Simulation summary

PBEsol run on TaC (space group P3m1), 4 GPa finished: lattice constant a = 3.384 Å, lattice constant c = 27.23 Å, density = 11.87 g/cm³, mean distance to the nearest neighbour = 2.055 Å, shortest distance from C to its first shell of neighbours = 2.041 Å, longest distance from C to its first shell of neighbours = 2.077 Å [expt.: TaC (Fm-3m) at ambient pressure: density = 14.48 g/cm³ (theoretical density)]
r2SCAN run on α-Ga2O3 (space group R-3c) finished: lattice constant a = 4.998 Å, lattice constant c = 13.47 Å, density = 6.407 g/cm³, mean distance to the nearest neighbour = 1.932 Å, shortest distance from O to its first shell of neighbours = 1.932 Å, longest distance from O to its first shell of neighbours = 2.075 Å [expt.: a = 4.981, c = 13.433 Å (295 K, powder X-ray diffraction), density = 6.44 g/cm³ (alpha)]
PBEsol run on AlGaIn2Sb4 (space group Pmm2), (001) biaxial strain, ε = +2% finished: lattice constant a = 4.564 Å, lattice constant b = 9.131 Å, lattice constant c = 6.194 Å, density = 5.232 g/cm³, mean distance to the nearest neighbour = 2.727 Å, shortest distance from In to its first shell of neighbours = 2.816 Å
PBEsol run on ordered Ta1.5Nb0.5O5 (space group Pm) finished: lattice constant a = 3.879 Å, lattice constant b = 3.840 Å, lattice constant c = 12.98 Å, density = 6.833 g/cm³, mean distance to the nearest neighbour = 1.906 Å, β of the conventional cell = 90.11 °
PBEsol run on Ti3ScC4 (space group Cmmm) finished: lattice constant a = 6.186 Å, lattice constant b = 8.734 Å, lattice constant c = 3.084 Å, density = 4.716 g/cm³, mean distance to the nearest neighbour = 2.159 Å, shortest distance from Sc to its first shell of neighbours = 2.228 Å
PBE run on Zn5Pd5Zr2 (space group Cm) finished: lattice constant a = 9.106 Å, lattice constant b = 5.223 Å, lattice constant c = 8.716 Å, density = 8.749 g/cm³, mean distance to the nearest neighbour = 2.624 Å, β of the conventional cell = 107.5 °
PBE run on NiPdGeSi (space group Pmn21) finished: lattice constant a = 3.341 Å, lattice constant b = 5.727 Å, lattice constant c = 6.047 Å, density = 7.632 g/cm³, mean distance to the nearest neighbour = 2.408 Å, shortest distance from Pd to its first shell of neighbours = 2.459 Å
PBE run on LuLa3O6 (space group Pm) finished: lattice constant a = 6.194 Å, lattice constant b = 3.981 Å, lattice constant c = 6.507 Å, density = 7.133 g/cm³, mean distance to the nearest neighbour = 2.294 Å, β of the conventional cell = 93.77 °
LDA run on cubic HfPbO3 finished: lattice constant a = 4.064 Å, density = 10.73 g/cm³, mean distance to the nearest neighbour = 2.200 Å
PBE run on CoRuSi4 (space group P4/mmm), 16 GPa finished: lattice constant a = 3.630 Å, lattice constant c = 5.867 Å, density = 5.851 g/cm³, mean distance to the nearest neighbour = 2.278 Å, shortest distance from Ru to its first shell of neighbours = 2.423 Å, longest distance from Ru to its first shell of neighbours = 2.423 Å
PBE+D3(BJ) run on Mo2SSe2Te (space group P3m1) finished: lattice constant a = 3.296 Å, lattice constant c = 12.83 Å, density = 7.009 g/cm³, mean distance to the nearest neighbour = 2.522 Å, shortest distance from Te to its first shell of neighbours = 2.698 Å, longest distance from Te to its first shell of neighbours = 2.698 Å
r2SCAN run on PbSn6Si3 (space group Cm) finished: lattice constant a = 22.86 Å, lattice constant b = 4.428 Å, lattice constant c = 6.289 Å, density = 5.436 g/cm³, mean distance to the nearest neighbour = 2.594 Å, β of the conventional cell = 105.6 °
PBE run on ordered W0.5Mo0.5O3 (space group Pmm2), (001) biaxial strain, ε = -1.2% finished: lattice constant a = 3.745 Å, lattice constant b = 7.444 Å, lattice constant c = 4.109 Å, density = 5.447 g/cm³, mean distance to the nearest neighbour = 1.813 Å, shortest distance from W to its first shell of neighbours = 1.754 Å
PBEsol run on NaLiV2O6 (space group C2/c) finished: lattice constant a = 10.01 Å, lattice constant b = 10.04 Å, lattice constant c = 5.777 Å, density = 2.809 g/cm³, mean distance to the nearest neighbour = 1.781 Å, β of the conventional cell = 111.9 ° [expt.: a = 10.187, b = 9.074, c = 5.84 Å (on the paper's own axes)]
r2SCAN run on ordered Sn0.375Ge0.625 (space group Pm), 1 GPa finished: lattice constant a = 5.984 Å, lattice constant b = 4.231 Å, lattice constant c = 16.95 Å, density = 5.566 g/cm³, mean distance to the nearest neighbour = 2.534 Å, shortest distance from Sn to its first shell of neighbours = 2.594 Å
rev-vdW-DF2 run on CoBiO2S (space group Pmm2), 1.5 GPa finished: lattice constant a = 3.545 Å, lattice constant b = 4.226 Å, lattice constant c = 4.863 Å, density = 7.566 g/cm³, mean distance to the nearest neighbour = 2.049 Å, shortest distance from Bi to its first shell of neighbours = 2.510 Å